DFT results

formula & symmetry & case & expt. & functional & remark & result \\
\hline
RuWO₄ & Cmmm & 1 + 1 superlattice & - & WC & - & volume 10.8 Å³ per atom \\
CrTi₂HfC₄ & Cm & - & - & GGA-PBEsol & - & calculated VBM–CBM gap 0.00 eV \\
CsKCAs₂ & Cm & 1 + 1 superlattice & - & GGA-PBEsol & - & relative permittivity εr (electronic contribution, averaged over directions) 4.480; zero-frequency electronic refractive index (directional average) 2.116 \\
Co₃Al & Fm3̄m & - & - & GGA-PBEsol & - & ρ_calc 7.651 g/cm3; mean NN distance 2.431 angstrom; cell length a 5.614 angstrom; mean interatomic distance between aluminum and its 12 nearest neighbouring atoms 2.556 angstrom \\
full-Heusler CrCo₂In & - & - & - & r²SCAN & - & calculated VBM–CBM gap 0.00 eV \\
Cu₅Au₅Sn₂ & P2 & 1 + 1 superlattice & - & r²SCAN & - & density of states within about 0.4 eV of the Fermi energy 0.278 states/eV per atom \\
Ti₃Zn & Pm3̄m & - & - & GGA-PBEsol & - & density of states within about 0.4 eV of the Fermi energy 1.169 states/eV per atom \\
BaSrO8 & P2/m & 1 + 1 superlattice & - & GGA-PBEsol & - & ρ_calc 3.716 g/cm3; mean NN distance 1.614 angstrom; cell length a 6.118 angstrom; lattice parameter b 3.618 angstrom; unit-cell parameter c 7.126 angstrom; β (conventional cell) 90.53 degrees \\
SrSb₂ & P2₁/m & - & - & r²SCAN & - & density of states within about 0.4 eV of the Fermi energy 0.232 states/eV per atom \\
AlB2-type YB₂ & - & - & band gap 0 eV (metallic, no gap) & PBEsol+SOC & - & calculated VBM–CBM gap 0.00 eV \\
TiGe & Pnma & - & - & GGA-PBEsol & - & heat of formation -0.68 eV per atom \\
PbSnTeSe & Pc & 2 + 2 superlattice & - & PET-MAD-S 1.6 (machine-learned potential) & - & volume 32.8 Å³ per atom \\
D03 TaW₃ & - & - & - & HSE & - & heat of formation -0.09 eV per atom \\
HfNbSeSTe₂ & P3m1 & 1 + 1 superlattice & - & r²SCAN+rVV10 & - & volume 25.4 Å³ per atom \\
ScGa2 & P6/mmm & - & ScGa2 (Imma): volume 18.06 Å³/atom (diffraction) & GGA-PBEsol & - & volume 17.1 Å³ per atom \\
B1 CaO & - & - & volume 13.92 Å³/atom (300 K, diffraction) & rigid-ion Morse (force field) & - & volume 13.6 Å³ per atom \\
C54 TiSi2 & Fddd & - & shear modulus 116.9 GPa (single crystal, Hill average of Nakamura's measured elastic constants), Young's modulus 255.6 GPa (orthorhombic), Poisson's ratio 0.24, longitudinal speed of sound 8.63 km/s (at room temperature, from the elastic constants, on a single crystal), transverse speed of sound 5.34 km/s (at room temperature, from the elastic constants, on a single crystal), Debye temperature 727 K (single crystal, from elastic constants, Hill average of Nakamura's measured single-crystal elastic constants) & PET-OMat-S (machine-learned potential) & - & isotropic shear modulus μ (Hill approximation) 104.4 GPa; Young's modulus (Voigt–Reuss–Hill average) 248.8 GPa; ν (Hill average) 0.192; polycrystalline longitudinal sound velocity 8.198 km s⁻¹; transverse wave speed cT in a polycrystalline solid 5.063 km s⁻¹; Debye temperature from elastic constants 687.5 K \\
CoIn₂ & I4/mcm & - & CoIn2 (CuMg2 type, Fddd): density 8.68 g/cm³ & GGA-PBEsol & - & ρ_calc 8.748 g/cm3; mean NN distance 2.649 angstrom; cell length a 6.230 angstrom; unit-cell parameter c 5.645 angstrom; mean interatomic distance between indium and its 15 nearest neighbouring atoms 3.192 angstrom \\
CaMnO2 & P4/mmm & 1 + 1 superlattice & - & HSE & not the ground state & magnetization M 1.25 Bohr magnetons per atom \\
SiS₂ & - & two-dimensional crystal, two layers, parallel, S over S & - & HSE12s & - & calculated lowest direct bandgap 2.900 eV \\
PdCu₃ & I4/mmm & - & - & r²SCAN & - & cell length a 3.710 angstrom; unit-cell parameter c 7.203 angstrom; ρ_calc 9.952 g/cm3; mean NN distance 2.585 angstrom; mean interatomic distance between palladium and its 12 nearest neighbouring atoms 2.598 angstrom \\
BaIrS₂ & Cmcm & - & - & HSE12+SOC & - & volume 24.8 Å³ per atom \\
Pt₂Pd₂Fe₃Co₃ & Pmm2 & 1 + 1 superlattice & - & MACE-MPA-0 (machine-learned potential) & - & bulk modulus B0 174 GPa \\
AgCd₅ & P4/mmm & - & - & LDA & doubtful: it includes the strain energy of another functional's geometry & heat of formation 0.03 eV per atom \\